Calculated properties

Ti2C (space group Fd-3m) was studied in r2SCAN, where its mean atomic volume equals 13.3 Å^3/atom. The (10-10) surface of WMoC2 (space group P-6m2) was studied in RPBE, where its RPBE energy barrier for dissociative chemisorption of N2(g) equals 0.13 eV, its ΔE‡(N2* dissociation, RPBE) equals 1.04 eV, its N2 dissociation TS energy (RPBE) equals 0.06 eV, its non-dissociative N2 adsorption energy with the RPBE functional equals -0.98 eV and its RPBE energy of N2 fragments coadsorbed on neighboring sites equals -0.64 eV. Experiment gives Ca3Sb2 (La2O3 type (D5_2), P-3m1) a formation enthalpy of -728 kJ/mol (298 K). Within r2SCAN, calcium antimonide (Ca3Sb2) (space group Pnma, #62) is found to have a formation energy from the elements of -1.20 eV/atom. Measurements on ZrGeTe (P4/nmm) find a density of 7.51 g/cm³ (tetragonal, directly measured, not X-ray). ZrGeTe (space group P4/nmm, #129) was studied in PBEsol, where its mass density equals 7.66 g/cm³ and its N(EF) equals 0.22 per eV per atom. Within our DFT code (PBEsol), Ge: germanium with 1 B and 1 N added, and 3 Ge removed, in charge state −1, structure b1a254 is found to have an energy relative to the starting structure of -0.10 eV. Within r²SCAN+rVV10, the (111) surface of antifluorite K2PtCl6 (space group Fm-3m) is found to have a surface energy of 0.18 J/m2. Within an independent-particle absorption spectrum (r²SCAN, shifted to HSE06's gap), ordered Ge0.75Si0.25O2 (space group P21/c, #14) (gap: HSE06, wavelength: 589, thickness: 500) is found to have a calculated optical absorption edge minus bandgap of 0.86 eV, a refractive index at 589 nm of 1.89 and a birefringence (λ = 589 nm) of 0.082. HfIrSn (space group P-62m) (compare: structure) was studied in PBEsol, where its DFT energy gap at the PBEsol level equals 0.00 eV. A (10-2)-oriented surface of praseodymium iron cobalt silicide (Pr2FeCoSi6) (space group Cm, #8) (no spin) was studied in r2SCAN, where its surface energy equals 1.35 J/m2. As measured, BeO (P63mc) has a formation enthalpy of -609.4 kJ/mol (298 K, Kubaschewski thermochemical tables). Within r²SCAN+rVV10, BeO (space group P42/mnm) is found to have a formation energy from the elements of -3.00 eV/atom. Within DD-r²SCANH with spin-orbit coupling, thallium vanadium selenide (Tl3VSe4) (space group I-43m, #217) is found to have a calculated band-gap energy of 2.37 eV. Within r2SCAN, AcS (space group Cmcm) is found to have a mass density of 7.52 g/cm³, a signed distance to the hull of all other phases (positive above) of 244 meV atom⁻¹, an E_coh of 5.29 eV/atom and a N(EF) of 0.44 per eV per atom. antiperovskite SnCa3O was studied in r2SCAN, where its formation energy from the elements equals -1.81 eV/atom. an AlGa3As4 region 1 µm thick with a doping level of 1 × 10¹⁵ cm⁻³ was studied in VASP (mBJ) (remark: an upper limit), where its log₁₀ of the tunnelling current density Jt at the breakdown voltage equals -20 A/cm². yttrium tantalum carbide (YTaC2) (space group P4/nmm, #129) was studied in r2SCAN, where its formation energy from the elements equals -0.46 eV/atom. intermetallic Hf2Ti2MoSn3 (space group C2/m, #12) was studied in r2SCAN (remark: the magnetic order is undecided), where its maximum atomic magnetic moment μ_max equals 0.49 μ_B, its magnetic polarization J equals 0.04 T, its magnitude of the spin polarisation P at the Fermi energy equals 5 % and its E(lowest non-FM order) − E(FM) equals -0.2 meV per magnetic atom.